{"formula": "PtZnRh6", "sg": "Cmmm", "xc": "PBEsol+DMFT", "largest paramagnetic-state d-shell local moment at long times [μ_B]": 0.148, "maximum equal-time d-shell moment [μ_B]": 1.292, "quasiparticle mass renormalisation": 1.201}
{"formula": "Bi2Ni2LaMg", "sg": "P-3m1", "xc": "AM05", "DOS near E_F (about ±0.2 eV) [states/eV per atom]": 0.603}
{"formula": "Mn5Fe", "sg": "P4/mmm", "xc": "RPA@PBEsol", "remark": "doubtful: it includes the strain energy of another functional's geometry", "formation enthalpy [eV per atom]": 0.1}
{"formula": "Mg4CaBaAs4", "sg": "Cmmm", "xc": "DFT (PBEsol)", "median energy of optical transitions [eV]": 3.119}
{"formula": "TiRhAgAl", "sg": "I-4m2", "xc": "vdW-DF-cx", "formation enthalpy [eV per atom]": -0.4}
{"formula": "ZrAg2Ba2Se4S", "sg": "Cm", "xc": "MS0", "formation enthalpy [eV per atom]": -1.4}
{"formula": "BiHgP", "sg": "R3m", "xc": "DFT (PBEsol)", "elastic tensor component C44 [GPa]": 9.14, "Hill-averaged Poisson ratio": 0.323, "longitudinal sound speed in the polycrystalline material [km/s]": 2.101, "aggregate shear-wave velocity V_S [km/s]": 1.075, "Θ_D (elastic) [K]": 121.0}
{"formula": "Zn4HgS2Se3", "sg": "R3m", "case": "-1.6% biaxial strain in the (10-10) plane", "xc": "SevenNet-l3i5 (machine-learned potential)", "atomic volume [Å3/atom]": 23}
{"formula": "W5Ti7", "sg": "Cmmm", "case": "+1.5% biaxial strain in the (001) plane", "xc": "DFT (r2SCAN)", "atomic volume [Å3/atom]": 17}
{"formula": "Ga3AlBN5", "sg": "R3m", "xc": "PET-OMat-S (machine-learned potential)", "formation enthalpy [eV per atom]": -0.6}
{"formula": "1T-hafnium diselenide", "sg": "P-3m1", "xc": "optB88-vdW", "atomic volume [Å3/atom]": 25}
{"formula": "TmCsO2", "sg": "R-3m", "case": "on the lattice of RbTmO2", "xc": "AM05+U", "DOS near E_F (about ±0.2 eV) [states/eV per atom]": 1.057, "average v_F [10⁵ m/s]": 0.635, "spin polarization ratio near the Fermi energy [%]": -100, "max. atomic spin moment m_s [μ_B]": 1.833}
{"formula": "FeGa", "sg": "Pm-3m", "xc": "rev-vdW-DF2", "net spin moment [μB per atom]": 0.3}
{"formula": "CsIBr2 (cesium dibromoiodide)", "sg": "P63/mmc", "xc": "hybrid DFT (HSE06)", "theoretical band-gap energy [eV]": 3.1}
{"formula": "Al3Zn3Ta2", "sg": "Pmmm", "xc": "PET-OMat-S (machine-learned potential)", "min. optical phonon freq. at Γ (imag. as negative) [cm-1]": 96.07}
{"formula": "HgPbS2", "sg": "P4/mmm", "xc": "DFT (LDA)", "Θ_D (elastic) [K]": 212.5}
{"formula": "Ba2KRbSb2", "sg": "P-6m2", "xc": "SevenNet-l3i5 (machine-learned potential)", "remark": "without LO-TO splitting", "top zone-centre optical mode [cm-1]": 95}
{"formula": "WTe2 (tungsten telluride)", "sg": "P-6m2", "case": "-1.5% biaxial strain in the (0001) plane, other dimensions held", "xc": "HSE03", "theoretical band-gap energy [eV]": 1.2, "measured": "WTe2 (6-layer polytype, Pmn21): band gap 0.03 eV (film, doped, 2 layers, 10 K, ARPES)"}
{"formula": "Li2SnF6 (lithium hexafluorostannate)", "sg": "P-31m", "xc": "PET-OMat-S+D3(BJ) (machine-learned potential)", "atomic volume [Å3/atom]": 11}
{"formula": "InSeCl (indium selenide chloride)", "sg": "P3m1", "xc": "MS2", "theoretical band-gap energy [eV]": 2.1}
{"formula": "CdFeSi5", "sg": "Ama2", "xc": "DFT (r2SCAN)", "atomic volume [Å3/atom]": 16}
{"formula": "Li3Ag2Cu", "sg": "Amm2", "case": "-3% biaxial strain in the (001) plane, other dimensions held", "xc": "DFT (r2SCAN)", "DOS near E_F (about ±0.2 eV) [states/eV per atom]": 0.296, "strain-induced change in total energy [meV atom⁻¹]": 10.44, "mean in-plane stress (negative in compression) [GPa]": -3.954}
{"formula": "Sn2PdPt3Y2", "sg": "P3m1", "xc": "DFT (r2SCAN)", "formation enthalpy [eV per atom]": -1.1}
{"formula": "HfPdCuIn", "sg": "F-43m", "xc": "DFT (r2SCAN)", "formation enthalpy [eV per atom]": -0.5}